* CdMoO6Te (P-42_1m): r2SCAN volume 14.2 Å³/atom; vs measured: volume 14.05 Å³/atom (diffraction)
* Cr3CsO8 (P-3m1): r2SCAN volume 17.0 Å³/atom; vs measured: Cr3CsO8 (Pnma): volume 15.12 Å³/atom (diffraction)